DFT results

| Formula | Space group | Functional | Remark | Result | measured |
|---|---|---|---|---|---|
| Li3Ca2Ni3N3 | P-62m | r²SCAN | the magnetic order is undecided | largest atomic moment 0.43 μB; magnetisation 0.11 T; size of the spin polarisation at Fermi level 4 %; lead of parallel spins over the best other order 2 meV per magnetic atom | - |
| Co1 Ge1 Hf1 | Pnma | r²SCAN | - | largest atomic moment 1.01 μB; magnetisation 0.24 T; size of the spin polarisation at Fermi level 16 %; lead of parallel spins over the best other order 7.4 meV per magnetic atom | - |
| Ba2 Fe1 Li1 N3 Zn1 | Cc | r²SCAN | - | largest atomic moment 2.90 μB; magnetisation 0.00 T; lead of parallel spins over the best other order -22 meV per magnetic atom | - |
| Hf1 Nb1 O4 | I4_1md | r²SCAN | - | largest atomic moment 0.46 μB; magnetisation 0.00 T | - |
| Al1 Ba2 Cr2 F11 | P3_2 | r²SCAN+U | - | largest atomic moment 3.07 μB; magnetisation 0.00 T; lead of parallel spins over the best other order -8 meV per magnetic atom | - |
| Mn1 Sb2 Sc6 | P-62m | r²SCAN | - | largest atomic moment 3.45 μB; magnetisation 0.07 T; size of the spin polarisation at Fermi level 11 %; lead of parallel spins over the best other order 62 meV per magnetic atom | - |
| Zn3MnS4 | P3m1 | r²SCAN+rVV10 | - | largest atomic moment 4.08 μB; magnetisation 0.00 T; lead of parallel spins over the best other order -145 meV per magnetic atom | - |
| B1 Co4 Y1 | P6/mmm | GGA-PBEsol | - | largest atomic moment 1.58 μB; magnetisation 0.56 T; size of the spin polarisation at Fermi level 65 %; lead of parallel spins over the best other order 16 meV per magnetic atom | ordered moment 0.6 μB (powder, for Co, neutron diffraction), saturation moment per atom 0.47 μB (4.2 K, magnetization isotherms up to 9 T) |
| Co2 O8 Te3 | C2/c | HSE06 | - | largest atomic moment 2.60 μB; magnetisation 0.00 T; lead of parallel spins over the best other order -13 meV per magnetic atom | - |
| Fe3 Zn4 | P6_3/m | r²SCAN | - | largest atomic moment 2.76 μB; magnetisation 1.02 T; size of the spin polarisation at Fermi level 19 %; lead of parallel spins over the best other order 58 meV per magnetic atom | - |
| melilite-type Ca2CoSi2O7 | - | r²SCAN+U | - | largest atomic moment 2.50 μB; magnetisation 0.00 T; lead of parallel spins over the best other order -3 meV per magnetic atom | ordered moment 3.1 μB (melilite (averaged tetragonal structure), single crystal, for Co, 2 K, single-crystal neutron diffraction) |
| B4 Fe1 Lu1 | Pbam | r²SCAN | the magnetic order is undecided | largest atomic moment 1.42 μB; magnetisation 0.00 T; size of the spin polarisation at Fermi level 0.00 %; lead of parallel spins over the best other order -3 meV per magnetic atom | - |
| Mn2 Rh1 | Cmcm | r²SCAN | - | largest atomic moment 3.78 μB; magnetisation 0.00 T; size of the spin polarisation at Fermi level 0.00 %; lead of parallel spins over the best other order -288 meV per magnetic atom | - |
| Na4 O4 Ru1 | P-1 | r²SCAN | - | largest atomic moment 0.98 μB; magnetisation 0.00 T; lead of parallel spins over the best other order -3 meV per magnetic atom | - |
| NiAs-type MnSb | P63/mmc | r²SCAN | - | largest atomic moment 3.88 μB; magnetisation 1.00 T; size of the spin polarisation at Fermi level 4 %; lead of parallel spins over the best other order 80 meV per magnetic atom | ordered moment 3.3 μB (powder, for Mn, 293 K, form factor extrapolated to H = 0, neutron diffraction), saturation magnetisation 0.892 T (hexagonal) |
| Y10NiAl3 | P63/mmc | r²SCAN | the magnetic order is undecided | largest atomic moment 0.15 μB; magnetisation 0.07 T; size of the spin polarisation at Fermi level 9 % | - |